NaClO2·3H2O (P-1): calculated and measured properties

Volume
- calculated, r²SCAN+rVV10: 9.95 Å³/atom
- experiment: 10.80 Å³/atom (diffraction)